Formula	Space group	Case	Functional	Remark	Result	expt.
Zn4InScO7	P63/mmc	-	SevenNet-0 (machine-learned potential)	without LO-TO splitting	top optical phonon 640 cm-1	-
tetragonal Gd1 Nd1 O6 V2	P4/mmm	-	PBE	doubtful	net moment 1.18 μB/atom	-
monoclinic Al1 Ga2 O6 Sc1	Cm	-	LDA	without LO-TO splitting	top optical phonon 764 cm-1	-
hexagonal As1 Ca4 Cs1 O3	P-6m2	-	MACE-MPA-0 (machine-learned potential)	-	elastic constant C44 10.97 GPa; Poisson's ratio (Hill average) 0.313; longitudinal speed of sound in a polycrystal 4.350 km/s; transverse speed of sound in a polycrystal 2.270 km/s; elastic Debye temperature 254.6 K	-
rhombohedral C7 Pb1 Si6	R3m	-	SevenNet-0 (machine-learned potential)	-	volume 11.5 Å³/atom	-
TaTi3Zn2Si2	Cmcm	-	r2SCAN	-	calculated band gap 0.00 eV	-
monoclinic Mn1 Sb1 Te3	C2/m	-	r2SCAN+rVV10	-	largest spin moment on one atom 3.460 μB	-
RbFeSiO4	Pna21	-	PBE+U	-	lattice constant a 9.013 Å; lattice constant b 9.566 Å; lattice constant c 5.523 Å	-
orthorhombic ordered Cd0.5Zn0.5S	Pmc21	-	PBE	-	lowest optical phonon at the zone centre (negative if imaginary) 45.47 cm⁻¹	-
NaInClI	P4/mmm	-	PET-MAD-S 1.6 (machine-learned potential)	-	elastic constant C44 3.36 GPa; Poisson's ratio (Hill average) 0.337; longitudinal speed of sound in a polycrystal 2.742 km/s; transverse speed of sound in a polycrystal 1.359 km/s; elastic Debye temperature 139.6 K	-
monoclinic O1 Rb2 S3 Y2	Pm	-	PBE	doubtful	mean electron mass 0.53 m_e	-
monoclinic Cd1 Mn2 Te4 Zn1	Cm	biaxially strained by -1% in the (001) plane	PBEsol	-	volume 30.5 Å³/atom	-
monoclinic Ge1 O8 Si1 Sn2	P2/m	-	PBE	-	mean electron mass 0.23 m_e	-
monoclinic Al1 Ga6 N7	C2/m	-	PBE	-	calculated smallest direct gap 0.997 eV	-
orthorhombic Co1 Ru3	Imm2	ε_[010] = +3%, uniaxial	PBEsol	-	volume 12.8 Å³/atom	-
rock-salt RbBr	-	ε_[001] = -2%, uniaxial	PBEsol	-	density 3.451 g/cm³; mean distance to the nearest neighbour 3.363 Å; shortest distance from Rb to its first shell of neighbours 3.363 Å; longest distance from Rb to its first shell of neighbours 3.440 Å; mean transverse strain 0.232 %	unstrained RbBr (Fm-3m): density = 3.35 g/cm³ (single crystal, 300 K)
hexagonal O1 Se1 W1	P-6m2	-	rev-vdW-DF2	-	lattice constant a 3.031 Å; lattice constant c 11.84 Å; density 9.831 g/cm³; mean distance to the nearest neighbour 2.314 Å	-
trigonal Ge2 Sb1 Sc1 Se5	P3m1	-	LDA	-	energy of formation -0.65 eV/atom	-
monoclinic Ag2 Au3 Sn1	C2/m	(001) plane strained biaxially by -1.5%, remaining dimensions unchanged	PBE	-	density of states within about 0.2 eV of the Fermi level 0.222 states/eV per atom	-
cubic B1 Sc3 Sn1	Pm-3m	ε_[111] = -2%, uniaxial	LDA	-	volume 18.6 Å³/atom	unstrained B1 Sc3 Sn1 (Pm-3m): volume = 19.10 Å³/atom (diffraction)
σ-Ni2P2O7	-	biaxially strained by +1% in the (001) plane	PET-OMat-S (machine-learned potential)	not the ground state	volume 10.8 Å³/atom	unstrained Ni2P2O7 (P21/c): volume = 10.42 Å³/atom (diffraction)
1T-HfSe2	P-3m1	+1.5% biaxial strain in the (0001) plane	SevenNet-0+D3(BJ) (machine-learned potential)	without LO-TO splitting	top optical phonon 200 cm-1	-
trigonal Al2 Ge2 Te5	P-3m1	-	r2SCAN	doubtful	density of states within about 0.2 eV of the Fermi level 0.092 states/eV per atom	-
rhombohedral As1 Cu3 S1 Se3	R3m	-	PET-OMat-S (machine-learned potential)	-	elastic constant C44 19.06 GPa; Poisson's ratio (Hill average) 0.238; longitudinal speed of sound in a polycrystal 3.204 km/s; transverse speed of sound in a polycrystal 1.879 km/s; elastic Debye temperature 226.8 K	-
Sb2AlAs3	I-4m2	-	LDA	-	volume 27.4 Å³/atom	-
cubic perovskite BaZrO3	-	6 GPa	PBEsol	-	calculated band gap 3.10 eV	BaZrO3 (cubic perovskite, Pm-3m) at ambient pressure: band gap = 5.3 eV
In3GaP4	P-43m	-	PBE	-	density 4.476 g/cm³; mean distance to the nearest neighbour 2.477 Å; lattice constant a 5.844 Å; mean distance from the P site to its 4 nearest neighbours 2.532 Å	-
chloromagnesite (MgCl2)	-	2 GPa	r2SCAN+rVV10	-	volume 20.5 Å³/atom	MgCl2 (R-3m) at ambient pressure: volume = 21.88 Å³/atom (diffraction)
orthorhombic Ba1 O6 Sr1 Ti1 Zr1	Pmm2	biaxially strained by +4.5% in the (001) plane	r2SCAN	-	hole mass (harmonic mean over directions) 1.493 m_e; energy relative to the unstrained cell 50.84 meV/atom; mean in-plane stress, positive in tension 12.27 GPa	-
orthorhombic Li1 Na2 S3	Amm2	biaxially strained by -2% in the (001) plane	PBEsol	-	calculated smallest direct gap 1.549 eV	-
tetragonal Hf1 O3 Sr1	P4/mbm	-	PBEsol	-	lattice constant a 5.719 Å; lattice constant c 4.141 Å; density 7.702 g/cm³; mean distance to the nearest neighbour 2.177 Å; shortest distance from O to its first shell of neighbours 2.070 Å; longest distance from O to its first shell of neighbours 2.071 Å	Hf1 O3 Sr1 (orthorhombic perovskite, Pnma): density = 7.6 g/cm³
tetragonal Mo1 O12 Se3	P4	-	PBEsol	-	volume 13.5 Å³/atom	-